Compound	Space group	System	measured	Method	Result
KBa4Ta3S12	P1	-	-	r²SCAN+rVV10	compression modulus 24 GPa
LaCu2In	Fm-3m	-	-	r²SCAN+rVV10	magnetization M 0.00 Bohr magnetons per atom
chalcopyrite silver aluminum sulfide	-	-	refractive index = 2.3 (chalcopyrite)	r²SCAN, of the electrons alone	n 2.294; Δn 0.076
MgSb2O4	P42/mbc	-	-	r²SCAN+rVV10	formation enthalpy -1.95 eV per atom
TiTa2Te6	P-31m	-	-	r²SCAN+rVV10	calculated band-gap energy 0.00 eV
CsRbAu2	Fm-3m	-	-	r2SCAN	volume 36.9 Å3/atom
SrAl2Si2	P-3m1	-	-	r2SCAN	magnetization M 0.00 Bohr magnetons per atom
Li2BaAg2Bi2	R-3m	-	-	PBEsol with the coupling to phonons	electronic heat capacity coefficient γ_el 3.36 mJ/(mol K²)
ScTiIr5P2	P4/mmm	-	-	r²SCAN, from the optical spectrum	intraband plasma frequency 3.51 eV
BiNi3S3	C2	-	-	r2SCAN	magnetization M 0.00 Bohr magnetons per atom
TiVB4	Immm	-	-	r2SCAN	formation enthalpy -0.94 eV per atom
SbAsO3	Pnma	no spin	-	r²SCAN+rVV10	calculated band-gap energy 3.00 eV
LaOF	P-43m	-	LaOF (R-3m): volume = 15.96 Å³/atom (diffraction)	r2SCAN	volume 16.0 Å3/atom
3R-niobium disulfide	-	-	density = 4.4 g/cm³ (rhombohedral, 298 K)	r²SCAN+rVV10	density ρ 4.40 g/cm^3; energy relative to the most stable decomposition products -3 meV/atom
tin selenide	Ama2	-	SnSe (orthorhombic, Pnma): hole mass = 0.15 m_e (density-of-states)	r2SCAN	electron density-of-states effective mass 0.36 m_e; lightest principal electron mass 0.09 m_e; largest principal value of the conduction-band effective mass tensor 0.91 m_e; energy separation to the next conduction band at the CBM 2.72 eV; DOS effective mass m_d* for holes 0.63 m_e; smallest principal effective mass of holes 0.18 m_e
Ca3GaN	Pm-3m	compare: mixture	-	LDA against the same mixture	formation energy with respect to competing phases (LDA) 50 meV/atom
palladium hydride	P63/mmc	-	-	r2SCAN	energy relative to the most stable decomposition products 71 meV/atom; electronic DOS g(E_F) 0.25 per eV per atom
Ba2SrAsN	Ama2	-	-	HSE06	calculated band-gap energy 1.60 eV
LiY3SiSe7	P63	-	-	r2SCAN	ε_inf 7.61
SbI3Br2Cl6	P-1	-	-	HSE06	calculated band-gap energy 2.09 eV
ThRu	Pm-3m	-	-	LDA	volume 21.0 Å3/atom
CaAuZn2P2	P63/mmc	-	-	r²SCAN+rVV10	volume 19.0 Å3/atom
ZnInGaSe4	I-4	-	-	r2SCAN	density ρ 5.22 g/cm^3; energy relative to the most stable decomposition products 3 meV/atom; cohesive energy (E_coh) 3.16 eV per atom
BaYAgS3	C2/m	-	-	r2SCAN	density ρ 4.80 g/cm^3; energy relative to the most stable decomposition products 12 meV/atom; cohesive energy (E_coh) 4.87 eV per atom
Ba2Zn3Se	R-3m	-	-	r²SCAN+rVV10, from the optical spectrum	intraband plasma frequency 4.24 eV
Ba3WO3N2	Cc	-	-	r²SCAN+rVV10	volume 18.2 Å3/atom
SrGa2Ge2O8	P21/c	-	-	r2SCAN	magnetization M 0.00 Bohr magnetons per atom
BaHgO2	R-3m	-	-	r2SCAN	high-frequency dielectric constant ε_∞ (r2SCAN) 3.43
HfSb2S5	C2/m	-	-	r²SCAN+rVV10	volume 23.7 Å3/atom
Mg2Os3Si	P63/mmc	-	-	r2SCAN	density ρ 11.56 g/cm^3; cohesive energy (E_coh) 5.45 eV per atom; electronic DOS g(E_F) 0.537 per eV per atom
LiNi2MnO4	Cmmm	-	-	r²SCAN+U	density ρ 5.54 g/cm^3; energy relative to the most stable decomposition products 29 meV/atom
Sr2(BH4)I3	P3m1	wavelength: 1064	-	at 1064 nm, r²SCAN carried to HSE06's gap by Miller's rule	maximum phase-matched d_eff at 1064 nm 2.02 pm/V; d_eff²/n³ for phase-matched SHG at 1064 nm 0.751 pm²/V²; orientationally averaged second-order non-linear coefficient d for a 1064 nm pump 2.38 pm/V; maximum SHG coefficient d for parallel pump and harmonic polarizations at 1064 nm 3.31 pm/V